## monoclinic Li2Al2Te3Se (space group C2)
HSE06 hybrid DFT results
calculated min. direct gap: 3.13 eV

## cubic LiSbSe2 (space group Fd-3m)
r2SCAN meta-GGA results
calculated min. direct gap: 1.52 eV

## tetragonal CaPb2O3 (space group I4/mmm)
HSE06 hybrid DFT results
calculated min. direct gap: 2.09 eV

## triclinic SrSbBr2F5 (space group P-1)
HSE06 hybrid DFT results
calculated min. direct gap: 2.55 eV

## tetragonal CsCuMnTe2 (space group I-4m2)
HSE06 hybrid DFT results
calculated min. direct gap: 2.52 eV

## monoclinic BaSb2O4 (space group C2/m)
HSE06 hybrid DFT results
calculated min. direct gap: 4.30 eV

## TlSe-type TlInS2 (space group I4/mcm)
r²SCAN+rVV10 results
calculated min. direct gap: 1.14 eV
experiment: TlInS2 (monoclinic layered, C2/c): smallest direct gap = 2.28 eV (300 K, optical measurements)

## orthorhombic PdSnS (space group Pca2_1)
HSE06 hybrid DFT results
calculated min. direct gap: 0.61 eV

## triclinic Li3Sn2Cl7 (space group P1)
HSE06 hybrid DFT results
calculated min. direct gap: 4.31 eV

## tetragonal NH4Cl3 (space group P-42m)
HSE06 hybrid DFT results
calculated min. direct gap: 3.14 eV

## tetragonal NaTlSe2 (space group I4_1/amd)
HSE06 hybrid DFT results
calculated min. direct gap: 1.38 eV

## tetragonal double perovskite Sr2CdWO6 (space group I4/m)
HSE06 hybrid DFT results
calculated min. direct gap: 4.71 eV
ρ: 6.92 g/cc
energy relative to competing phases: 19 meV/atom

## trigonal InGeP (space group P3m1)
r2SCAN meta-GGA results
calculated min. direct gap: 0.31 eV

## monoclinic ordered In2Te0.5Se2.5 (space group Pm)
HSE06 hybrid DFT results
calculated min. direct gap: 1.73 eV

## Bi2CdO4 (space group C2/m)
HSE06 hybrid DFT results
calculated min. direct gap: 3.32 eV

## tetragonal PbGeF4 (space group P4/nmm)
HSE06 hybrid DFT results
calculated min. direct gap: 4.95 eV

## cubic Rb2Pb2O3 (space group I2_13)
r²SCAN+rVV10 results
calculated min. direct gap: 2.08 eV

## AgP8I (space group Pc)
HSE06 hybrid DFT results
calculated min. direct gap: 1.10 eV
calculated band gap including spin-orbit coupling: 1.10 eV

## rhombohedral K2Pb2O3 (space group R32)
HSE06 hybrid DFT results
calculated min. direct gap: 2.64 eV
ρ: 5.58 g/cc
energy relative to competing phases: 29 meV/atom
experiment: K2Pb2O3 (cubic, I213): density = 5.98 g/cm³

## orthorhombic RbKPdO2 (space group Imm2)
HSE06 hybrid DFT results
calculated min. direct gap: 3.38 eV

## tetragonal CsKO (space group P4/nmm)
HSE06 hybrid DFT results
calculated min. direct gap: 2.86 eV

## triclinic La(N3)3 (space group P-1)
r2SCAN meta-GGA results
calculated min. direct gap: 3.31 eV

## monoclinic ThTi2O6 (space group C2/m)
HSE06 hybrid DFT results
calculated min. direct gap: 4.99 eV
calculated band gap including spin-orbit coupling: 4.65 eV
ρ: 6.11 g/cc
energy relative to competing phases: -2 meV/atom
experiment: density = 6 g/cm³ (β, brannerite, single crystal, directly measured)

## orthorhombic Sr3Ga2N4 (space group Pnna)
HSE06 hybrid DFT results
calculated min. direct gap: 2.76 eV